Q: What does r2SCAN give for rhombohedral Ni1 Pt1 (R-3m)?
A: The net magnetic moment μ is 0.59 μ_B/atom.
Measurements on Ni0.5Pt0.5 (alloy, Fm-3m) find a saturation moment per atom of 0.22 μB (average moment per atom).

Q: What does PBE give for monoclinic Mo2 Nb2 S1 Se5 (Pm) (+2.4% biaxial strain in the (001) plane)?
A: The maximum distance from Se to its first-shell neighbors is 3.294 Å and the ε_⊥ (normal to the (001) plane) is -0.549 %.

Task: estimate the PBE result for a sheet of GeSe.
Answer: electron affinity χ 3.33 eV

Task: estimate the SevenNet-0 (machine-learned potential) result for MgTa2O6 (P42/mnm) (at 16 GPa).
Answer: average volume per atom 10.8 A^3/atom
Measurements on MgTa2O6 (P42/mnm) at ambient pressure find a volume of 11.38 Å³/atom (diffraction).

Q: What does PBEsol give for orthorhombic Ir1 Mn1 Nb1 Ni1 (Pmm2) (-1% uniaxial strain along [100])?
A: The maximum distance from Mn to its first-shell neighbors is 2.740 Å and the mean strain normal to the load axis is 0.213 %.

Task: estimate the WC result for hexagonal Th1 Zn2 (P6/mmm) (+1.2% shear strain between [1-100] and [11-20]) (remark: doubtful).
Answer: mean Fermi velocity ⟨v_F⟩ 3.302 10⁵ m/s

Task: estimate the PBEsol result for In4N3P (P-43m) (remark: without LO-TO splitting).
Answer: highest Γ-point phonon frequency 488 cm⁻¹

Q: What does PET-OMAD-S (machine-learned potential) give for ZrWGeSi3 (Amm2)?
A: The average volume per atom is 15.0 A^3/atom.